Computed values

We ran CHGNet 0.3.0 (machine-learned potential) on α-V2O5 [Pmmn] and found that its atomic volume is 13 Å³ per atom. In experiments on V2O5 (Pmmn), the volume is 12.80 Å³/atom (292 K, diffraction).

We ran DFT (PBEsol) on Ba4Ge2Se4Te3S [Pm] and found that its atomic volume is 32 Å³ per atom.